Computed values

According to HSE12, CaCl2-type platinum dioxide has a calculated electronic band gap of 2.50 eV. Measurements on PtO2 (P-3m1) find a band gap of 1.3 eV (film, optical).